DFT results

We ran PET-OMAD-S (machine-learned potential) on Nb2Mo5 (No. 12) (ε_biax = -1.5% in the (001) plane) and found that its volume is 16 Å³ per atom.
We ran TM on cubic BaFeO3 (uniaxial strain ε = -1.2% along [001]) and found that its volume is 12 Å³ per atom. In experiments on unstrained BaFeO3 (R3m), the volume is 13.08 Å³/atom (293 K, diffraction).
We ran DFT-r2SCAN on V2MoGe2 (No. 127) and found that its volume is 14 Å³ per atom.
When YPd2Sn2 (No. 139) is calculated with PET-OMat-S (machine-learned potential), the volume is 22 Å³ per atom.